{"formula": "Ba3ZnAs2O", "sg": "P4/mmm", "xc": "PBE0", "calculated VBM–CBM gap [eV]": 1.81}
{"formula": "RbAg2AuSe2", "sg": "C2/m", "xc": "GW (G0W0@r2SCAN)", "calculated VBM–CBM gap [eV]": 2.65}
{"formula": "Co3Ga2", "sg": "P4/mmm", "xc": "DFT-PBEsol", "calculated VBM–CBM gap [eV]": 0.00}
{"formula": "Pr2Zr2O5S2", "sg": "I4/mmm", "case": "at 10 GPa", "xc": "HSE12", "calculated VBM–CBM gap [eV]": 3.10}
{"formula": "RuAsP", "sg": "P2/m", "xc": "DFT (r2SCAN)", "calculated VBM–CBM gap [eV]": 0.31, "lab value": "RuAsP (phase not stated): band gap = 0.8 eV"}
{"formula": "TbPtP", "sg": "F-43m", "xc": "hybrid DFT (HSE06)", "remark": "doubtful", "calculated VBM–CBM gap [eV]": 0.44}
{"formula": "V3Al2", "sg": "P4/mbm", "case": "at 10 GPa", "xc": "DFT-PBEsol", "calculated VBM–CBM gap [eV]": 0.00}
{"formula": "Zr3W3C5", "sg": "Cm", "case": "+1% biaxial strain in the (001) plane", "xc": "DFT (r2SCAN)", "calculated VBM–CBM gap [eV]": 0.00}
{"formula": "GeAs4STe6", "sg": "P-3m1", "case": "+0.5% biaxial strain in the (0001) plane", "xc": "hybrid DFT (HSE06)", "calculated VBM–CBM gap [eV]": 0.50}
{"formula": "In2Ga3P5", "sg": "Cm", "case": "-1.2% uniaxial strain along [010]", "xc": "hybrid DFT (HSE06)", "remark": "doubtful: the k-mesh, or the interpolation on it, may be too coarse", "calculated VBM–CBM gap [eV]": 2.02, "lab value": "Ga0.6In0.4P (alloy, F-43m): band gap = 1.85 eV (approximate; 30-35 nm film made by In ion implantation of GaP(111) and annealing)"}
{"formula": "NaCuZrS3", "sg": "Cmcm", "xc": "DFT (r2SCAN)", "calculated VBM–CBM gap [eV]": 0.79, "lab value": "band gap = 1.4 eV (powder, diffuse reflectance)"}
{"formula": "Ge7Si2C", "sg": "R3m", "case": "at 6 GPa", "xc": "hybrid DFT (HSE06)", "calculated VBM–CBM gap [eV]": 0.00}
{"formula": "C5H5N3Te", "sg": "P-1", "xc": "DD-r2SCANH", "calculated VBM–CBM gap [eV]": 2.89}
{"formula": "Ag2InF5", "sg": "Cmcm", "case": "-0.5% biaxial strain in the (010) plane", "xc": "GW (G0W0@HSE06)", "calculated VBM–CBM gap [eV]": 4.49}
{"formula": "InSb", "sg": "Pmna", "xc": "DFT (LDA)", "calculated VBM–CBM gap [eV]": 0.00, "lab value": "InSb (ZnS type, F-43m): band gap = 0.17 eV (298 K)"}
{"formula": "IrGe", "sg": "P21/c", "xc": "optB88-vdW", "calculated VBM–CBM gap [eV]": 0.00, "lab value": "IrGe (Pnma): band gap = 0 eV (a metal, no gap)"}